First-principles data

W4GaS8 (F-43m) by LDA (remark: doubtful: it includes the strain energy of another functional's geometry) -> energy of formation -0.8 eV per atom
InGaN2 (P3m1, #156), +1.2% uniaxial strain along [1-100] by GFN1-xTB (tight binding) -> volume 15 Å³ per atom
MgSn2ZnO4 (Imm2, #44), at 3 GPa by rev-vdW-DF2 -> mean electron mass 0.26 electron masses
Hf2Ti2VSi3 (Pm, #6), +0.75% biaxial strain in the (010) plane by PBE -> net moment 0.1 μB per atom
Al2AsSb (R3m, #160) by revTPSS -> calculated smallest direct gap 0.830 eV
CsInO2 (P63/mmc), at 8 GPa by GW (G₀W₀@PBE) -> calculated smallest direct gap 3.793 eV
PdCoNi6 (R-3m, #166) by EAM (force field) -> volume 12 Å³ per atom
LaIn2N3 (P-3m1, #164) by PET-OMat-S (machine-learned potential) -> shear modulus (Hill average) 55.35 GPa, Young's modulus (Hill average) 146.7 GPa, elastic constant C11 231.4 GPa, elastic constant C12 101.5 GPa, elastic constant C13 87.79 GPa, elastic constant C33 241.1 GPa
CdSnSbBi (Pmm2, #25) by rev-vdW-DF2 -> lattice constant a 4.462 Å, lattice constant b 5.561 Å, lattice constant c 4.612 Å, density 8.153 g/cm³, mean distance to the nearest neighbour 3.053 Å, shortest distance from Sn to its first shell of neighbours 3.008 Å
La3Si2 (P4/mbm) by LDA -> density of states within about 0.2 eV of the Fermi level 1.131 states/eV per atom
Cs2SiCl2F4 (I4/mmm, #139), -1% biaxial strain in the (110) plane by vdW-DF-C09 -> hole mass (harmonic mean over directions) 1.758 m_e, energy relative to the unstrained cell 0.515 meV/atom, mean in-plane stress, positive in tension -0.412 GPa
Pb2SSe, 2D sheet by rSCAN (remark: doubtful) -> electron affinity 2.9 eV
LiHS (Pmc21, #26), -1% uniaxial strain along [010] by PBEsol -> volume 15 Å³ per atom [experimental value: unstrained LiHS (Pmc21): volume = 15.81 Å³/atom (diffraction)]
MoAsF (R3m, #160), +2.25% uniaxial strain along [1-100], other dimensions held by HSE06 -> calculated band gap 1.9 eV
CdI2-type MgBr2 (P-3m1) by r2SCAN+D3(BJ) -> energy of formation -1.9 eV per atom [experimental value: formation enthalpy = -519 kJ/mol (298 K)]
hexagonal MoP by BLYP -> energy of formation -0.5 eV per atom